DFT results

Crystal & Space group & System & experiment & Method & Result \\
\hline
Rb₃YF₆ & P3̄1c & - & - & HSE06 hybrid DFT & calculated least direct gap 8.13 eV \\
ZrFeP & Pnma & - & - & DFT (PBE) & shear modulus 120.9 GPa; Young's modulus 302 GPa \\
SrCaGe & Pnma & temperature: 900 & - & a constant relaxation time in r2SCAN with spin-orbit coupling & Seebeck coefficient without doping at 900 K -310 μV/K \\
CuAsF₆ & R3̄m & - & - & HSE06 hybrid DFT & calculated least direct gap 3.20 eV \\
TlNbOBr₄ & P4 & - & - & HSE06 hybrid DFT & calculated band gap 2.38 eV \\
PrAcN₂ & Cmmm & - & - & r2SCAN meta-GGA & density 6.82 g/cm³ \\
anatase-type ZrO₂ & I4₁/amd & - & ZrO2 (baddeleyite, P21/c): shear modulus = 97 GPa; ZrO2 (phase not stated): Young's modulus = 190 GPa (298 K) & r2SCAN meta-GGA & shear modulus 40 GPa; Young's modulus 111 GPa \\
FeF₃ & Imma & - & - & r2SCAN+U & net magnetic moment 0.00 μB/atom \\
MgBe₅SiC₄ & P4̄2m & - & - & r2SCAN meta-GGA & density 2.60 g/cm³; cohesive energy 4.84 eV/atom \\
Na2BeO2 & Ibam & - & - & HSE06 hybrid DFT & formation energy -1.94 eV/atom \\
V₉Ir₃Si₄ & Pmm2 & - & - & r2SCAN meta-GGA & largest atomic moment 0.50 μB; magnetisation 0.00 T; size of the spin polarisation at Fermi level 2 %; lead of parallel spins over the best other order -2.6 meV per magnetic atom \\
CaV₂B₆ & P6/mmm & - & - & DFT (PBE) & bulk modulus 209 GPa \\
ErOsSi & Pnma & - & - & DFT (PBE) & formation energy -0.70 eV/atom \\
Ta₂SiB₂ & P4/mbm & - & - & DFT (PBE) & formation energy -0.37 eV/atom \\
YCrO₃ & R3c & - & - & r2SCAN+U & volume 11.1 Å³/atom \\
TlFe3Te3 & P63/m & - & volume = 22.84 Å³/atom (diffraction) & DFT (PBE) & volume 23.6 Å³/atom \\